Simulation summary

Formula  Symmetry  Case  Method  Remark  Result  observed
Zr4In2AlGa  Cmmm  (001) in-plane biaxial strain of -2%  r2SCAN  doubtful: the average over energy may be far from the value at the Fermi level itself, and can even change the other way  density of states N(E) averaged over approximately E$_F$ ± 0.4 eV 0.609 states/eV per atom  -
GeIBr2  C2/m  -  GLLB-SC  doubtful  conduction-band effective mass 1.32 m₀  -
tetragonal Ga$_7$N$_2$P$_5$  I$\bar{4}$m2, tetragonal  +1.5% uniaxial strain parallel to [001]  PET-OMat-S (machine-learned potential)  -  energy difference ΔE with respect to the unstrained lattice 1.317 meV atom⁻¹; uniaxial stress (+ tensile, − compressive) 1.567 GPa  -
CaLa2GeO6  R-3  -  MACE-MPA-0 (machine-learned potential)  -  volume per atom 13.5 Å3/atom  -
tetragonal AgGeZr  I4/mmm, tetragonal  -  WC  -  density of states N(E) averaged over approximately E$_F$ ± 0.2 eV 0.285 states/eV per atom  -
tetragonal Hg$_2$Se$_2$TeZn  I$\bar{4}$m2, tetragonal  -  Stillinger-Weber (force field)  without LO-TO splitting  highest Γ-point phonon frequency 301 cm^-1  -
trigonal AsB$_6$NP$_4$  P3m1, trigonal  at 5 gigapascals  r2SCAN  -  volume per atom 10.8 Å3/atom  -
VMo3SSe7  Pm  -  r²SCAN+D3(BJ)  -  density of states N(E) averaged over approximately E$_F$ ± 0.4 eV 0.294 states/eV per atom  -
TaMoN  P4/nmm  -2% uniaxial strain along [001]  PBEsol+DMFT  -  largest paramagnetic-state d-shell local moment at long times 0.019 μ_B; maximum instantaneous local moment of a d shell 1.707 μ_B; quasiparticle mass enhancement factor m*/m$_b$ 1.050  -
NbCo6Ti5  Cmmm  -  PBEsol  -  total magnetic moment per atom 0.43 μB per atom  -
Na2SrCaMg2Si2N6  C2  -  HSE06  -  average distance from the Na site to its 3 nearest neighbors 2.372 Å  -
rhombohedral As$_4$Ga$_4$In$_3$Sb$_3$  R3m, rhombohedral  at 1.5 gigapascals  SevenNet-0 (machine-learned potential)  -  volume per atom 28.0 Å3/atom  -
tetragonal AsLaO$_4$  I4$_1$/amd, tetragonal  (001) biaxial strain, ε = -3%  r2SCAN  doubtful: two programs disagree under PBEsol  energy difference ΔE with respect to the unstrained lattice 18.16 meV atom⁻¹  -
PtFe2CoNi  P4mm  -  PET-OMat-S (machine-learned potential)  -  bulk modulus B$_0$ 183 GPa  -
orthorhombic Cd$_5$Cu  Cmmm, orthorhombic  -  MS-B86bl  -  density of states N(E) averaged over approximately E$_F$ ± 0.2 eV 0.351 states/eV per atom  -
rhombohedral Au$_5$Sn  R32, rhombohedral  (0001) biaxial strain, ε = -1.5%  optB88-vdW  doubtful: the k-mesh, or the interpolation on it, may be too coarse  density of states N(E) averaged over approximately E$_F$ ± 0.2 eV 0.267 states/eV per atom  -
triclinic C$_5$H$_4$N$_2$O$_3$S$_2$  P$\bar{1}$, triclinic  (001) biaxial strain, ε = -1.2%  rVV10  doubtful: the cell isn't fully relaxed  volume per atom 10.8 Å3/atom  unstrained C5H4N2O3S2 (P-1): volume 11.38 Å³/atom (293 K, diffraction)
orthorhombic CCrN$_2$Ti$_2$  Fmm2, orthorhombic  at 4 gigapascals  PBEsol  -  total magnetic moment per atom 0.00 μB per atom  -
Sr2CuInO3S  P4/nmm  -  r2SCAN  -  conduction-band effective mass 0.26 m₀  -
K2CdGe  Cmcm  at 2 GPa  HSE06  -  unit-cell edge length a 10.23 Å; b lattice parameter 7.986 Å; c-axis length 6.131 Å; mass density 3.490 g cm⁻³; mean NN distance 3.034 Å; distance from potassium to the closest atom in its first coordination shell 3.474 Å  -
orthorhombic AlBiGaP  Pmn2$_1$, orthorhombic  -  HSE06  doubtful: it includes the strain energy of another functional's geometry  E$_{form}$ -0.18 eV per atom  -
trigonal Al$_2$As$_3$Ga$_2$Sb  P3m1, trigonal  -  HISS  -  volume per atom 24.0 Å3/atom  -
tetragonal CuPd$_2$Zr  I4/mmm, tetragonal  -  MS1  doubtful: it includes the strain energy of another functional's geometry  E$_{form}$ -0.67 eV per atom  -
C4H5N3O5  P-1  -  r²SCAN+D3(BJ)  -  theoretical E$_g$^dir 2.872 eV  -